Computed values

* TiHfC2 (P4/mmm): MACE-MPA-0 (machine-learned potential) modulus of rigidity (Hill average) 191.0 GPa, modulus of elasticity (Hill average) 454.7 GPa, c11 498.3 GPa, c12 147.0 GPa, c13 94.38 GPa, c33 535.6 GPa
* ordered W0.5Mo0.5Te2 (P-6m2): DFT-LDA modulus of rigidity (Hill average) 37.22 GPa, modulus of elasticity (Hill average) 87.53 GPa, c11 143.8 GPa, c12 30.73 GPa, c13 13.98 GPa
* ordered Zr0.75Ti0.25Si (Pm): PET-OMAD-S (machine-learned potential) modulus of rigidity (Hill average) 91.91 GPa, modulus of elasticity (Hill average) 225.8 GPa, Poisson's ratio from the Hill-averaged bulk and shear moduli 0.228, polycrystalline longitudinal sound velocity 6.945 km/s, aggregate shear-wave velocity V_S 4.121 km/s, Debye temperature derived from elastic moduli 532.2 K
* diamond (C): DFT-LDA modulus of rigidity (Hill average) 539.8 GPa, modulus of elasticity (Hill average) 1168 GPa, c11 1098 GPa, c12 149.8 GPa, c44 588.5 GPa [experiment: shear modulus = 535.7 GPa (diamond), Young's modulus = 1000 GPa (diamond, 298 K), C11 = 1079 GPa (single crystal, 300 K), C12 = 125 GPa (diamond, single crystal, 298 K, adiabatic), C44 = 578 GPa (diamond, single crystal, 298 K, adiabatic)]
* CoCu3 (Cmmm): PET-OMat-S (machine-learned potential) modulus of rigidity (Hill average) 59.49 GPa, modulus of elasticity (Hill average) 158.1 GPa, Poisson's ratio from the Hill-averaged bulk and shear moduli 0.329, polycrystalline longitudinal sound velocity 5.097 km/s, aggregate shear-wave velocity V_S 2.575 km/s, Debye temperature derived from elastic moduli 380.2 K
* WTa2N3 (P-6m2): PET-OMat-S (machine-learned potential) modulus of rigidity (Hill average) 195.2 GPa, modulus of elasticity (Hill average) 492.3 GPa, c11 625.7 GPa, c12 202.9 GPa, c13 188.8 GPa, c33 683.2 GPa
* rock-salt LaN (Fm-3m): DFT (PBE) modulus of rigidity (Hill average) 67.53 GPa, modulus of elasticity (Hill average) 171.2 GPa, c11 205.5 GPa, c12 81.54 GPa, c44 71.51 GPa, Poisson's ratio from the Hill-averaged bulk and shear moduli 0.268
* ordered PbSe0.5Te0.5 (R-3m): SevenNet-0 (machine-learned potential) modulus of rigidity (Hill average) 20.64 GPa, modulus of elasticity (Hill average) 53.13 GPa, c11 66.48 GPa, c12 23.62 GPa, c13 33.60 GPa, c33 59.56 GPa
* TaNbCrC3 (Imm2): PET-OMat-S (machine-learned potential) modulus of rigidity (Hill average) 147.8 GPa, modulus of elasticity (Hill average) 374.4 GPa, Poisson's ratio from the Hill-averaged bulk and shear moduli 0.267, polycrystalline longitudinal sound velocity 7.035 km/s, aggregate shear-wave velocity V_S 3.968 km/s, Debye temperature derived from elastic moduli 596.9 K
* Sc2LuAlO6 (P-6m2): SevenNet-0 (machine-learned potential) modulus of rigidity (Hill average) 67.70 GPa, modulus of elasticity (Hill average) 178.8 GPa, c11 247.5 GPa, c12 142.2 GPa, c13 110.1 GPa, c33 276.0 GPa
* Na (Im-3m): SevenNet-0 (machine-learned potential) modulus of rigidity (Hill average) 2.20 GPa, modulus of elasticity (Hill average) 5.97 GPa, c11 7.78 GPa, c12 6.43 GPa, c44 4.58 GPa, Poisson's ratio from the Hill-averaged bulk and shear moduli 0.355 [experiment: shear modulus = 2.52 GPa (bcc), Young's modulus = 6.8 GPa (bcc, 298 K), C11 = 7.39 GPa (cubic, single crystal, 299 K), C12 = 6.1 GPa (bcc, single crystal, 298 K), C44 = 4.26 GPa (bcc, single crystal), Poisson's ratio = 0.34 (bcc, 298 K)]
* rock-salt LaP (Fm-3m): DFT (PBEsol) modulus of rigidity (Hill average) 47.37 GPa, modulus of elasticity (Hill average) 118.3 GPa, c11 182.3 GPa, c12 26.80 GPa, c44 33.60 GPa, Poisson's ratio from the Hill-averaged bulk and shear moduli 0.249
* InBPSb (R3m): PET-OMat-S (machine-learned potential) modulus of rigidity (Hill average) 42.04 GPa, modulus of elasticity (Hill average) 104.6 GPa, c11 127.2 GPa, c12 34.62 GPa, c13 33.29 GPa, c33 158.2 GPa
* ScSbO4 (I-4): SevenNet-l3i5 (machine-learned potential) modulus of rigidity (Hill average) 10.02 GPa, modulus of elasticity (Hill average) 25.61 GPa, c11 34.59 GPa, c12 5.20 GPa, c13 15.76 GPa, c33 31.84 GPa
* Sb2Te3 (R-3m): PBE+D3(BJ) modulus of rigidity (Hill average) 25.19 GPa, modulus of elasticity (Hill average) 62.57 GPa, c11 80.61 GPa, c12 20.55 GPa, c13 28.19 GPa, c33 52.68 GPa [experiment: shear modulus = 18 GPa (polycrystal, 300 K, resonant ultrasound), Young's modulus = 45 GPa (polycrystal, 300 K, resonant ultrasound)]
* AlN (P-6m2): DFT-LDA modulus of rigidity (Hill average) 50.98 GPa, modulus of elasticity (Hill average) 132.8 GPa, c11 406.0 GPa, c12 295.0 GPa, c13 37.83 GPa [experiment: AlN (P63mc): shear modulus = 137 GPa (ceramic, 298 K), Young's modulus = 340 GPa]
* AgInPb2 (P-6m2): MACE-MPA-0 (machine-learned potential) modulus of rigidity (Hill average) 5.78 GPa, modulus of elasticity (Hill average) 16.45 GPa, c11 39.65 GPa, c12 35.59 GPa, c13 29.38 GPa, c33 50.52 GPa
* La2NiSiO6 (P4/mmm): PET-OMat-S (machine-learned potential) modulus of rigidity (Hill average) 92.64 GPa, modulus of elasticity (Hill average) 236.2 GPa, c11 303.5 GPa, c12 98.76 GPa, c13 112.6 GPa, c33 322.4 GPa
* cubic CaTiO3 (Pm-3m): optB88-vdW modulus of rigidity (Hill average) 107.2 GPa, modulus of elasticity (Hill average) 269.1 GPa, c11 348.7 GPa, c12 100.4 GPa, c44 97.22 GPa [experiment: CaTiO3 (perovskite, Pnma): shear modulus = 104 GPa (isotropic aggregate value)]
* Si4Ge5C (R3m): PET-MAD-S 1.6 (machine-learned potential) modulus of rigidity (Hill average) 53.91 GPa, modulus of elasticity (Hill average) 134.1 GPa, c11 159.1 GPa, c12 51.80 GPa, c13 42.64 GPa, c33 192.5 GPa
* CuSnO3 (C2/m): MACE-MPA-0 (machine-learned potential) modulus of rigidity (Hill average) 34.35 GPa, modulus of elasticity (Hill average) 90.94 GPa, Poisson's ratio from the Hill-averaged bulk and shear moduli 0.324, polycrystalline longitudinal sound velocity 4.802 km/s, aggregate shear-wave velocity V_S 2.452 km/s, Debye temperature derived from elastic moduli 344.5 K
* TiW2 (Fmmm): CHGNet 0.3.0 (machine-learned potential) modulus of rigidity (Hill average) 43.90 GPa, modulus of elasticity (Hill average) 124.8 GPa, Poisson's ratio from the Hill-averaged bulk and shear moduli 0.421, polycrystalline longitudinal sound velocity 4.772 km/s, aggregate shear-wave velocity V_S 1.760 km/s, Debye temperature derived from elastic moduli 234.9 K
* AgCu2N (P4/mmm): DFT (PBEsol) modulus of rigidity (Hill average) 34.89 GPa, modulus of elasticity (Hill average) 95.04 GPa, c11 267.5 GPa, c12 64.64 GPa, c13 45.71 GPa, c33 200.3 GPa
* NbW4GeSi9 (I4mm): MACE-MPA-0 (machine-learned potential) modulus of rigidity (Hill average) 173.0 GPa, modulus of elasticity (Hill average) 426.8 GPa, c11 452.4 GPa, c12 184.3 GPa, c13 144.0 GPa, c33 555.4 GPa
* CdS2 (Pa-3), lattice parameters set to ZnS2 values: PET-MAD-S 1.6 (machine-learned potential) modulus of rigidity (Hill average) 34.65 GPa, modulus of elasticity (Hill average) 96.45 GPa, c11 220.8 GPa, c12 112.7 GPa, c44 25.52 GPa, Poisson's ratio from the Hill-averaged bulk and shear moduli 0.392
* AcN (P63mc): MACE-MPA-0 (machine-learned potential) modulus of rigidity (Hill average) 12.88 GPa, modulus of elasticity (Hill average) 35.92 GPa, c11 103.9 GPa, c12 77.32 GPa, c13 60.95 GPa, c33 48.78 GPa
* Ba2TiPbO6 (Fm-3m): SevenNet-l3i5 (machine-learned potential) modulus of rigidity (Hill average) 76.77 GPa, modulus of elasticity (Hill average) 194.1 GPa, Poisson's ratio from the Hill-averaged bulk and shear moduli 0.264, polycrystalline longitudinal sound velocity 5.831 km/s, aggregate shear-wave velocity V_S 3.300 km/s, Debye temperature derived from elastic moduli 445.6 K
* InN (F-43m): r2SCAN meta-GGA modulus of rigidity (Hill average) 55.17 GPa, modulus of elasticity (Hill average) 146.1 GPa, c11 177.6 GPa, c12 119.4 GPa, c44 84.56 GPa, Poisson's ratio from the Hill-averaged bulk and shear moduli 0.325
* WNbRh3Al7 (P312): PET-OMAD-S (machine-learned potential) modulus of rigidity (Hill average) 63.09 GPa, modulus of elasticity (Hill average) 166.3 GPa, c11 239.5 GPa, c12 129.1 GPa, c13 89.60 GPa, c33 277.5 GPa
* LiMgAlF6 (P312): PET-MAD-S 1.6 (machine-learned potential) modulus of rigidity (Hill average) 59.36 GPa, modulus of elasticity (Hill average) 146.6 GPa, c11 168.1 GPa, c12 54.35 GPa, c13 57.78 GPa, c33 152.8 GPa
* ordered Ga0.5Al0.5As (P3m1): revPBE modulus of rigidity (Hill average) 38.22 GPa, modulus of elasticity (Hill average) 95.01 GPa, c11 117.8 GPa, c12 39.55 GPa, c13 26.40 GPa
* WSO6 (P4/mmm): MACE-MPA-0 (machine-learned potential) modulus of rigidity (Hill average) 127.2 GPa, modulus of elasticity (Hill average) 313.4 GPa, c11 524.3 GPa, c12 17.23 GPa, c13 27.03 GPa, c33 563.1 GPa